## La3Ti2AlO9 (P-3m1, trigonal), +1.5% shear strain between [0001] and [11-20]
DFT (PBEsol) results
theoretical band-gap energy: 0.00 eV

## Mn2SeTe (P2/m, monoclinic), +3% uniaxial strain along [001], other dimensions held
HSE06 hybrid DFT results
theoretical band-gap energy: 1.14 eV
experimental value: Mn2SeTe (alloy, P63mc): band gap = 2.7 eV (film, UV-visible optical transmission)